Computed values

* Pb4S3Se2Sn(010) surface in #44, thickness t = 11.9 Å: HISS+SOC calculated direct gap E_g,dir 1.304 eV
* Mg2O7Ta2 in #2: hybrid DFT (HSE06) calculated direct gap E_g,dir 5.630 eV
* AsCaMg2Sb(11-20) surface in #156, thickness t = 6.7 Å: hybrid DFT (HSE06) calculated direct gap E_g,dir 1.500 eV
* AsCaHZn(11-20) surface in #166, thickness t = 8.2 Å: hybrid DFT (HSE06) calculated direct gap E_g,dir 2.096 eV
* Pb5Se4Te in #71: hybrid DFT (HSE06) calculated direct gap E_g,dir 0.777 eV
* Ge2SSe in #26, nanosheet, 4L: PBE0@PBE calculated direct gap E_g,dir 1.932 eV; vs experiment: bulk Ge2SSe (alloy, Pnma): smallest direct gap = 1.38 eV (polarised absorption and photoreflectance)
* O4TiW(100) surface in #18, thickness t = 9.3 Å: hybrid DFT (HSE06) calculated direct gap E_g,dir 1.007 eV
* CdHg2S3(100) surface in #119, thickness t = 8.3 Å: HISS+SOC calculated direct gap E_g,dir 2.169 eV
* delafossite ScAgO2 in R-3m, (11-20) surface, 9.6 Å film: r²SCAN+D3(BJ) calculated direct gap E_g,dir 2.706 eV
* double perovskite lanthanum zinc titanate(010) surface, thickness t = 8.4 Å: hybrid DFT (HSE06) calculated direct gap E_g,dir 4.764 eV; vs experiment: bulk La2ZnTiO6 (P21/c): band gap = 3.9 eV (powder, diffuse reflectance)
* Br6CsPbTl(11-20) surface in #149, thickness t = 3.8 Å: HSEsol+SOC calculated direct gap E_g,dir 2.869 eV
* Ga2Ru in #70: HSEsol calculated direct gap E_g,dir 1.504 eV